Crystal & System & Theory & Cell volume per atom [Å3/atom] & observed \\
\hline
R-phase BiFeO$_3$ & under an applied pressure of 10 GPa & r2SCAN meta-GGA & 11.6 & BiFeO3 (R3c) at ambient pressure: volume = 12.47 Å³/atom (295 K, diffraction) \\
orthorhombic GeS & - & rev-vdW-DF2 & 20.8 & volume = 20.48 Å³/atom (diffraction) \\